Computed values

Sr₅Nb₃O₁₃ (P6₃/m) | DFT-HSE06 | theoretical direct band gap 3.59 eV
Nd3ScO6 (R-3) | DFT-HSE06 (remark: 4f levels left out) | theoretical direct band gap 5.88 eV
Na₂Ni₃O₅ (P1̄) | r2SCAN+U | theoretical direct band gap 0.33 eV
Ca(N₃)₂ (Fddd) | DFT-HSE06 | theoretical direct band gap 4.77 eV
Cu₃PS₄ (Pmn2₁) | DFT-r2SCAN | theoretical direct band gap 1.45 eV
Bi₄MgTe₇ (P3̄m1) | DFT-HSE06 | theoretical direct band gap 0.98 eV
rhombohedral Lu₆MoO₁₂ (R3̄) | DFT-HSE06 | theoretical direct band gap 3.73 eV | ρ 9.12 g/cc | energy above the convex hull of competing phases 17 meV atom⁻¹
SrBi₂O₄ (C2/m) | DFT-HSE06 | theoretical direct band gap 3.82 eV
zincospiroffite (Zn₂Te₃O₈) | DFT-HSE06 | theoretical direct band gap 4.75 eV
Y₂O₂(O₂) (C2/m) | DFT-HSE06 | theoretical direct band gap 5.91 eV
LiInS₂ (Pna2₁) | DFT-HSE06 | theoretical direct band gap 3.32 eV | theoretical energy gap including spin-orbit interaction 3.29 eV [lab value: band gap 3.57 eV (298 K), band gap 3.6 eV]
Sc₃AlO₆ (Ia3̄) | DFT-HSE06 | theoretical direct band gap 4.85 eV | ρ 3.88 g/cc | energy above the convex hull of competing phases 61 meV atom⁻¹
alpha-BiB3O6 (C2) | DFT-HSE06 | theoretical direct band gap 5.86 eV
Cu₃TaTe₂Se₂ (Cmm2) | DFT-HSE06 | theoretical direct band gap 2.45 eV
Ca2Ti3O8 (C2/m) | r2SCAN+U | theoretical direct band gap 3.57 eV
InAl3As4 (P-43m) | DFT-HSE06 | theoretical direct band gap 2.18 eV
CaF₂ (Fm3̄m) | DFT-HSE06 | theoretical direct band gap 9.72 eV [lab value: smallest direct gap 12.1 eV (far-UV reflectance)]
Zn₂SiO₄ phase II | DFT-HSE06 | theoretical direct band gap 4.81 eV [lab value: Zn2SiO4 (willemite, R-3): band gap 5.4 eV]
Ba₃Sr₄O₇ (Immm) | DFT-HSE06 | theoretical direct band gap 3.86 eV | theoretical energy gap including spin-orbit interaction 3.78 eV
BaCdO₂ (Pnma) | DFT-HSE06 | theoretical direct band gap 2.40 eV
Bi4Te5S (R-3m) | DFT-HSE06 | theoretical direct band gap 0.72 eV
Ca2ZnP2 (Cmc21) | DFT-HSE06 | theoretical direct band gap 2.00 eV
RbLiO (Pnma) | DFT-r2SCAN | theoretical direct band gap 3.04 eV
YSc₂N₃ (P3̄m1) | DFT-HSE06 | theoretical direct band gap 1.76 eV | theoretical energy gap including spin-orbit interaction 0.89 eV | ρ 4.94 g/cc | energy above the convex hull of competing phases 54 meV atom⁻¹
K₂MgS₂ (Ibam) | DFT-HSE06 | theoretical direct band gap 4.16 eV
Ag₂CdSiSe₄ (I4̄2m) | DFT-HSE06 | theoretical direct band gap 1.44 eV
chalcopyrite CuGaS₂ | HSE06+D3 | theoretical direct band gap 2.34 eV | ρ 4.50 g/cc | energy above the convex hull of competing phases -100 meV atom⁻¹ [lab value: band gap 2.4 eV, density 4.35 g/cm³ (chalcopyrite)]
Ca₃PbSe₄ (Pm3̄m) | DFT-HSE06 | theoretical direct band gap 1.43 eV
BaNd2O4 (Pnma) | DFT-HSE06 (remark: 4f levels left out) | theoretical direct band gap 4.54 eV
Na₅Tm₄Si₄O₁₆F (I4̄) | DFT-HSE06 (remark: 4f levels left out) | theoretical direct band gap 6.89 eV | theoretical energy gap including spin-orbit interaction 6.83 eV
NaReO4 (I41/a) | DFT-HSE06 | theoretical direct band gap 5.41 eV | theoretical energy gap including spin-orbit interaction 5.36 eV | ρ 5.22 g/cc | energy above the convex hull of competing phases 13 meV atom⁻¹ [lab value: density 5.39 g/cm³ (298 K)]
tetragonal BiOCl (P4/nmm) | HSE06+D3 | theoretical direct band gap 4.19 eV | theoretical energy gap including spin-orbit interaction 3.27 eV | ρ 8.03 g/cc | energy above the convex hull of competing phases -119 meV atom⁻¹ [lab value: smallest direct gap 3.5 eV (298 K, optical absorption), band gap 3.2 eV (indirect), density 7.72 g/cm³ (bismoclite)]